First-principles data

* B2 NiAl, biaxially strained by -0.8% in the (110) plane: PET-MAD-S 1.6 (machine-learned potential) atomic volume 11.6 Å³/atom; vs measured: unstrained NiAl (Pm-3m): volume 11.96 Å³/atom (diffraction)